GaAs, 2D slab
functional: DFT (PBE)
remark: without LO-TO splitting
highest phonon wavenumber at q = 0 (without LO–TO splitting): 302 cm-1

HfZrSe2Te2 (P2/m)
functional: rev-vdW-DF2
average nearest-neighbor distance at the 6-coordinate Zr site: 2.768 Å

ordered In0.5Al0.5N (P3m1)
functional: hybrid DFT (HSE06)
computed VBM–CBM gap: 1.92 eV
experimental value: In0.5Al0.5N (alloy, wurtzite, P63mc): optical gap = 2.56 eV (film, sputtered on sapphire, degenerate n-type 10^20-10^21 cm-3, Burstein-Moss shifted)

ThCr2Si2-type LaCo2P2 (I4/mmm)
functional: DFT (LDA)
N(EF): 0.911 states/eV per atom
degree of spin polarisation around EF: 32.86 %
largest atomic spin magnetic moment: 0.268 μ_B
experimental value: ordered moment = 0.44 μB (tetragonal ThCr2Si2-type, for Co, neutron powder diffraction)

InAlPAs (Pmm2), +1.2% isotropic strain within the (001) plane
functional: PET-MAD-S 1.6+D3(BJ) (machine-learned potential)
E_strain: 1.987 meV/atom
mean biaxial stress (tension positive): 1.099 GPa

Pb2HfTiO6 (P4mm), -1.6% isotropic strain within the (110) plane
functional: DFT (PBEsol)
computed min. direct gap: 2.661 eV

BiIn3Se2Te4, sheet
functional: DFT (PBE)
remark: doubtful
E_vac − E_VBM: 5.43 eV

In2Ca2AsSb (P4mm), on the lattice of Hg2Ca2AsSb
functional: DFT (PBE)
density of electronic states g(E) within roughly 0.2 eV on either side of the Fermi level: 0.584 states/eV per atom

ordered Hf0.125Ti0.875Si (Pm)
functional: DFT (PBE)
volume: 15.2 Å³ per atom

rock-salt MnS, at the lattice parameters of MnSe
functional: DFT (LDA)
mean nearest-neighbour distance: 2.559 Å
average nearest-neighbor distance at the 6-coordinate S site: 2.559 Å

La2NAs (P3m1)
functional: DFT (LDA)
E_f: -1.08 eV/atom

BaCaLaAsO6 (F-43m)
functional: RPBE
computed min. direct gap: 3.687 eV

ordered Ta0.5Nb0.5W (F-43m)
functional: DFT (PBEsol)
density of electronic states g(E) within roughly 0.2 eV on either side of the Fermi level: 0.658 states/eV per atom
Fermi velocity averaged over the Fermi surface: 7.129 10⁵ m/s
direction-averaged Drude plasma frequency: 8.045 eV
ρ × λ (directional average): 6.413 10⁻¹⁶ Ω m²

ordered CdSe0.5Te0.5 (R3m), +1.5% isotropic strain within the (0001) plane
functional: PET-OMat-S (machine-learned potential)
volume: 33.7 Å³ per atom

BaCaTi2O6 (Fm-3m)
functional: DFT (PBEsol)
volume: 12.0 Å³ per atom

VMo2Mn6Ni3 (R-3m)
functional: DFT (PBE)
E_f: 0.06 eV/atom